Calculated properties

1. WMoSe$_{2}$Te$_{2}$ (No. 8), ultrathin sheet, 3 layers thick: optB88-vdW (remark: doubtful) EA 3.91 eV
2. CaWO4 (I41/a), (101) surface, 4.7 Å film: r2SCAN EA 2.00 eV
3. AsP$_{3}$ (No. 8), ultrathin sheet, 2 layers thick: LDA (remark: doubtful) EA 4.96 eV
4. ZrS$_{2}$I$_{2}$ (No. 12), ultrathin sheet, 4 layers thick: rVV10 EA 4.82 eV
5. KCuCl2, (11-20) film, about 10 Å thick (on the ordered crystal's own axes), with Na for the outermost K: LDA EA 2.97 eV
6. In$_{2}$SbBi (No. 122), (110)-oriented surface, 4.7 Å thick film: r2SCAN EA 3.65 eV
7. Y$_{2}$CI$_{2}$ (No. 164), ultrathin sheet, 3 layers thick: MS1 EA 4.45 eV
8. DySI (No. 59), ultrathin sheet, layer number N = 1: r2SCAN+D3(BJ) (remark: not the ground state) EA 5.95 eV
9. silver gallium oxide (No. 33), (100)-oriented surface, 8.2 Å thick film: SCAN+rVV10 EA 5.21 eV
10. Pb$_{3}$SnS$_{4}$ (No. 12), (010)-oriented surface, 4.1 Å thick film: HSE06 EA 2.93 eV
11. K$_{2}$CdGeO$_{4}$ (No. 82), (100)-oriented surface, 11.8 Å thick film: PBEsol EA 3.51 eV
12. Sn$_{3}$GeS$_{4}$Se$_{4}$, ultrathin sheet: PBEsol EA 5.44 eV
13. YTlSSe (No. 186), (11-20)-oriented surface, 4.0 Å thick film: HISS EA 2.55 eV
14. Na$_{2}$ZrTeO$_{6}$ (No. 148), (11-20)-oriented surface, 11.1 Å thick film: sX-LDA EA 3.96 eV
15. CdS (P42/mnm), (100) surface, 10.6 Å film: PBEsol EA 4.46 eV [measured: CdS (P63mc): electron affinity 4.8 eV (single crystal, photoemission)]
16. HgBiAs (R3m), (11-20) surface, 10.0 Å film: HSE12s+SOC (remark: doubtful: this k-mesh is coarse for a metal) EA 3.79 eV
17. Mo$_{2}$S$_{2}$SeTe (No. 12), ultrathin sheet, layer number N = 1: optB86b-vdW (remark: doubtful) EA 3.71 eV
18. HfS$_{2}$Cl$_{2}$ (No. 12), ultrathin sheet, layer number N = 1: r2SCAN+D3(BJ) EA 4.17 eV
19. Cs$_{5}$CuBi$_{2}$ (No. 166), (11-20)-oriented surface, 9.7 Å thick film: HISS+SOC (remark: doubtful) EA 1.96 eV
20. Al$_{2}$Te$_{5}$ (No. 12), ultrathin sheet, 2 layers thick: vdW-DF3-opt1 EA 3.88 eV
21. W$_{2}$S$_{3}$Te (No. 8), ultrathin sheet, 2 layers thick: rVV10 (remark: doubtful) EA 5.35 eV
22. scandium oxybromide, Zr at the Sc position (ZrSc) in a sheet, 1 in every 8 substituted: r2SCAN (remark: doubtful) EA 3.68 eV
23. Fr$_{2}$SnI$_{4}$, (100) slab, thickness t ≈ 12 Å (ordered-cell indices), Cl substitution at the outermost I sites: r2SCAN EA 2.90 eV
24. silver antimony sulfide (No. 99), (100)-oriented surface, 5.5 Å thick film: rMS-RPBEl (remark: doubtful) EA 4.03 eV
25. Si$_{2}$Se, Bi at the Se position (BiSe) in a sheet, 1 in every 16 substituted: r2SCAN+rVV10 (remark: doubtful) EA 4.63 eV
26. GaAlSe$_{3}$, ultrathin sheet: PBEsol EA 4.39 eV
27. Ca$_{3}$STe$_{2}$ (No. 164), (11-20)-oriented surface, 8.6 Å thick film: LDA EA 2.95 eV
28. ZrGeSeTe$_{3}$ (No. 36), ultrathin sheet, 2 layers thick: HSE06+D3 EA 3.79 eV
29. 2H-tin disulfide, ultrathin sheet, 2 layers thick: r2SCAN+D3(BJ) EA 5.14 eV [measured: SnS2 (P-3m1): electron affinity 4.2 eV]
30. MgPb$_{2}$Sn$_{2}$Se$_{5}$ (No. 44), (010)-oriented surface, 12.0 Å thick film: PBEsol EA 3.62 eV
31. SnGe3 (Cmcm), (001) surface, 8.3 Å film, hydrogen-capped: HISS (remark: doubtful: this k-mesh is coarse for a metal) EA 3.26 eV
32. In$_{3}$AsSSe$_{2}$ (No. 31), (100)-oriented surface, 4.1 Å thick film: HSE06 EA 3.49 eV